Simulation summary

HSE06 predicts that MoHgO4 in C2/c has a mean atomic volume of 14.2 Å3/atom. Experimentally, it has a volume of 13.58 Å³/atom (diffraction).
r²SCAN+U predicts that WSiO4 in C2/m has a total magnetic moment per atom of 0.00 μ_B/atom.
r2SCAN gives Rb2CaTe2O6 in R-3m a theoretical density of 4.37 g/cm³, an energy above the convex hull of competing phases of 12 meV/atom and a cohesive energy of the solid of 4.13 eV per atom.
HSE06 predicts that PbSe in Cmcm has a calculated smallest direct gap of 1.40 eV. In the lab, PbSe (rocksalt, Fm-3m) shows a smallest direct gap of 0.29 eV (300 K).
Boltzmann equation in PET-MAD (on a structure that the potential relaxed and DFT didn't) predicts that α-AlNaO2 in R-3m (temperature: 300) has a thermal-conductivity-weighted median phonon mean free path at 300 K from the BTE with a machine-learning interatomic potential of 13.3 nm.
Boltzmann equation in PET-OMat, on a structure that the potential relaxed and DFT didn't predicts that AcBO3 in P21/m (temperature: 300) has a fractional contribution of the wave-like channel to κ_ph at T = 300 K from the BTE using a machine-learning potential (MLP) of 13 %, a relative weight of the four-phonon channel in the scattering of phonons that carry heat, from MLIP-based Boltzmann transport at 300 K of 16 % and a thermal-conductivity-weighted median phonon mean free path at 300 K from the BTE with a machine-learning interatomic potential of 12.1 nm.
r2SCAN gives ZrCuTlTe3 in P21/m a total magnetic moment per atom of 0.00 μ_B/atom.
HSE06 gives K2MgSe2O6 in R-3m a mean atomic volume of 15.1 Å3/atom.